Simulation summary

Calculations on a neutral magnesium vacancy defect (site 1 of 2) in MgO3Zn2 (R3) (24-atom simulation cell) with PBE (remark: doubtful: the moment doesn't fit the electron count, so bands are partly filled on this k-mesh) yield a calculated largest energy gap near the Fermi level of 1.582 eV and a calculated energy of the lowest unoccupied state relative to the highest occupied state of 0.000 eV. Experiment gives MgO3Zn2 (alloy, P63mc) a band gap of 3.99 eV (film, optical transmission).

Calculations on a (11-20)-oriented Ag2Ba2CS surface (P-6m2) (4.3 Å thick film) with LDA (remark: doubtful: it includes the strain energy of another functional's geometry) yield a surface energy of 0.56 J m⁻².